First-principles data

DFT (r2SCAN) gives LaAuGe in P63mc (+0.75% biaxial strain in the (0001) plane) (remark: doubtful) a density of states N(E) averaged over approximately E_F ± 0.2 eV of 0.151 states/eV per atom. DFT (r2SCAN) predicts that zinc-blende BP ((001) in-plane biaxial strain of +1.5%) has a volume per atom of 12 Å³/atom. When unstrained BP (F-43m) is measured, the volume is 11.68 Å³/atom (diffraction). DFT (r2SCAN) predicts that AlAs (at 6 gigapascals) has a calculated band gap E_g of 1.7 eV. Measurements on AlAs (zincblende, F-43m) at ambient pressure find a band gap of 2.15 eV (300 K, indirect). PET-OMAD-S (machine-learned potential) gives ZrAg2Zn in Fm-3m, #225 a lowest zone-center optical phonon frequency (negative if imaginary) of 112.1 cm-1. TASK gives YTlSe2 in R-3m, #166 a calculated minimum vertical band gap of 3.189 eV. DFT (PBEsol) gives AgInS2 in R-3m, #166 a calculated band gap E_g of 0.0 eV. As measured, AgInS2 (phase not stated) has a band gap of 1.87 eV (approximate). DFT (PBEsol) predicts that alpha-GeTe in R3m, #160 has a Voigt–Reuss–Hill shear modulus of 33.51 GPa, a Hill Young's modulus E_H of 80.26 GPa, an elastic modulus C11 of 106.8 GPa, an elastic modulus C12 of 18.85 GPa and an elastic modulus C13 of 25.96 GPa. As measured, it has a shear modulus of 20 GPa (resonant ultrasound spectroscopy at room temperature) and a Young's modulus of 58.5 GPa (rhombohedral, ceramic, 300 K, derived from ultrasonic sound velocities). DFT (r2SCAN) predicts that WP in P-6m2, #187 has an electron-phonon resistivity at 300 K of 10 μΩ-cm. Experimentally, WP (orthorhombic MnP-type (B31), Pnma) has a resistivity of 40 μΩ cm (single crystal, 295 K, four-probe resistivity).